BaCu₂O₂ in No. 141 | WC | theoretical smallest direct gap 1.469 eV
zinc blende gallium(III) nitride in No. 216, at 4 GPa | PET-OMat-S (machine-learned potential) | volume 11 Å³ per atom; vs measured: GaN (P63mc) at ambient pressure: volume 11.52 Å³/atom (diffraction)
CaO₂Sr in No. 166, -3% biaxial strain in the (11-20) plane | r²SCAN | lattice constant c 16.81 Å | density 4.440 g/cm³ | mean distance to the nearest neighbour 2.392 Å | shortest distance from Ca to its first shell of neighbours 2.363 Å | longest distance from Ca to its first shell of neighbours 2.444 Å | strain normal to the (11-20) plane 2.069 %
B₂CdO₃S₃Zr in No. 1 | HSE06 | volume 18 Å³ per atom
Al₅As₂Sb₃ in No. 166, -3% biaxial strain in the (11-20) plane | r²SCAN | volume 21 Å³ per atom
CuRu₄Ti₃ in No. 166 | r²SCAN | formation energy -0.5 eV per atom
GaMgP in No. 129 | LDA | volume 19 Å³ per atom
Br₂NNaRb₄ in No. 166 | PBEsol | volume 34 Å³ per atom
CuIn₃Sr in No. 107 | MS-PBEl | density of states within about 0.2 eV of the Fermi level 0.366 states/eV per atom
Co₄Hf₆MoW in No. 139 | PBEsol | theoretical band gap 0.0 eV
PbSe₃SnZn in No. 156 | HSE06 | theoretical band gap 0.0 eV
AlBN₂ in No. 156, +2.25% shear strain between [11-20] and [1-100] | r²SCAN | energy relative to the unstrained cell 1.735 meV/atom | shear stress 2.953 GPa
Hf2Zr2As in P-3m1 | HSEsol | lowest optical phonon at the zone centre (negative if imaginary) 73.31 cm⁻¹
germanium diselenide (GeSe₂) in No. 186, -4.5% biaxial strain in the (0001) plane | r²SCAN+rVV10 | volume 22 Å³ per atom
NbRh in P2/m | HSE06 | density of states within about 0.4 eV of the Fermi level 0.738 states/eV per atom
CdNSSe₂ in No. 2 | rVV10 | volume 21 Å³ per atom
BiCsLi₂ in No. 59 | PBEsol+SOC | formation energy -0.5 eV per atom
AlAs₃Ga₂InSb in No. 38 | HSE03 | volume 26 Å³ per atom
CsAuHgTe2 in Cmme | PBEsol | theoretical band gap 0.7 eV
Cd₃GeI₈ in No. 166, -0.5% biaxial strain in the (0001) plane | HSE06 | theoretical smallest direct gap 3.128 eV
wurtzite indium(III) antimonide, -4.5% biaxial strain in the (0001) plane | PBEsol | lowest optical phonon at the zone centre (negative if imaginary) 24.47 cm⁻¹ | mean lattice thermal conductivity at 300 K 6.428 W/(m K) | lattice thermal conductivity across the c axis at 300 K 5.665 W/(m K) | lattice thermal conductivity along the c axis at 300 K 7.954 W/(m K) | mean lattice thermal conductivity at 300 K with a single isotope of each element 6.446 W/(m K); vs measured: InSb (F-43m): thermal conductivity 18 W/(m K) (1e+17 carriers per cm³, 273 K, n-type); unstrained InSb (F-43m): thermal conductivity 16 W/(m K) (300 K, lattice part); unstrained InSb (cubic, F-43m): thermal conductivity 0.17 W/(cm K) (300 K)
LiBa4CuC2O10 in I-42m | PBEsol | theoretical smallest direct gap 1.591 eV
InO₈Sc₃Sr₂ in No. 8 | r²SCAN+SOC | volume 13 Å³ per atom
Na2ZnGeSeS3 in Cm | r²SCAN (remark: doubtful) | hole mass (harmonic mean over directions) 1.044 m_e
C₃F₃La₂O₉Y in No. 38 | LDA (remark: doubtful: it includes the strain energy of another functional's geometry) | formation energy -3.0 eV per atom
lithium hexafluorotitanate (Li₂TiF₆) in No. 162 | r²SCAN-L | volume 10 Å³ per atom; vs measured: Li2TiF6 (P42/mnm): volume 10.64 Å³/atom (diffraction)
K5PS in P4/mmm | PBEsol+D3(BJ) | volume 29 Å³ per atom
Ni₅Pb in No. 155 | HSE06 | magnetic moment 0.5 μB per atom
Au2GeSe3 in Imm2 | r²SCAN+SOC | formation energy 0.0 eV per atom
ZrTiAs in I4/mmm, at 5 GPa | r²SCAN+SOC | volume 17 Å³ per atom
Cu₂LaMgP₂ in No. 164 | r²SCAN | elastic constant C33 110.4 GPa | elastic constant C44 23.95 GPa | Poisson's ratio (Hill average) 0.313 | longitudinal speed of sound in a polycrystal 5.106 km/s | transverse speed of sound in a polycrystal 2.664 km/s | elastic Debye temperature 341.6 K
Sn2C in Fm-3m | HSE06 (remark: without LO-TO splitting) | highest zone-center phonon 122 cm⁻¹